Computed values

- Mg2GeSiO6 in R3, under biaxial strain of -2.4% in the (0001) plane: rigid-ion Morse (force field) volume per atom 9.3 Å3/atom
- CsCl-type InRh in Pm-3m: SevenNet-0 (machine-learned potential) volume per atom 17.0 Å3/atom; vs experiment: volume 16.32 Å³/atom (diffraction)
- rock-salt HfC in Fm-3m: PBE+SOC volume per atom 12.5 Å3/atom
- Ga4PBi2Sb in I-42m, at 1 GPa: PBE+D3 volume per atom 27.8 Å3/atom
- Hf3Pt2Si3 in Cmcm: SevenNet-0 (machine-learned potential) volume per atom 16.9 Å3/atom
- diamond cubic Si in Fd-3m: rev-vdW-DF2 volume per atom 20.3 Å3/atom; vs experiment: volume 20.02 Å³/atom (300 K, diffraction)
- cotunnite (PbCl2): r2SCAN+SOC volume per atom 26.8 Å3/atom; vs experiment: volume 25.91 Å³/atom (diffraction)
- NbTaK2S6 in Fm-3m: GGA-PBE volume per atom 23.1 Å3/atom
- PbPt in P6_3/mmc: GGA-PBEsol volume per atom 21.9 Å3/atom; vs experiment: volume 21.49 Å³/atom (diffraction)
- Cd2Zn2SeTe3 in R3m: MACE-MPA-0 (machine-learned potential) volume per atom 31.5 Å3/atom
- half-Heusler NiScSb in F-43m: r²SCAN volume per atom 18.8 Å3/atom
- InAg2 in P6_3/mmc: GGA-PBEsol volume per atom 18.4 Å3/atom
- Nb2MgSr3O9 in P-3m1, ε_[11-20] = +1%, uniaxial: SevenNet-l3i5 (machine-learned potential) volume per atom 13.4 Å3/atom
- Al11Ta2Ti3 in P4mm: EAM (force field) volume per atom 16.9 Å3/atom
- MnCl3 in R3: rVV10 volume per atom 22.7 Å3/atom
- Al3GaSb2As2 in R3m: PET-OMAD-S (machine-learned potential) volume per atom 25.9 Å3/atom
- SnGeO4 in P21/c, -0.8% biaxial strain in the (001) plane: rigid-ion Morse (force field) volume per atom 9.9 Å3/atom
- In2AuAg5 in C222, ε_[010] = -1.6%, uniaxial: PET-OMat-S (machine-learned potential) volume per atom 19.0 Å3/atom
- CuCo in Pm-3m: MEAM (force field) volume per atom 11.7 Å3/atom
- Sn2S3Se in P3m1, under an applied pressure of 1.5 GPa: PBE+D3(BJ) volume per atom 21.6 Å3/atom
- MoWNb2Se8 in Pmm2: r2SCAN+D3(BJ) volume per atom 21.2 Å3/atom
- Sn2LaKS6 in P4/mmm: PET-OMAD-S (machine-learned potential) volume per atom 24.7 Å3/atom
- Al8P7As in Cm, under biaxial strain of +1% in the (010) plane: PET-OMAD-S (machine-learned potential) volume per atom 21.6 Å3/atom
- Ti2CaO4 in Cmcm, ε_[010] = -1.6%, uniaxial: PET-OMat-S (machine-learned potential) volume per atom 10.9 Å3/atom; vs experiment: unstrained Ti2CaO4 (Cmcm): volume 10.87 Å³/atom (diffraction)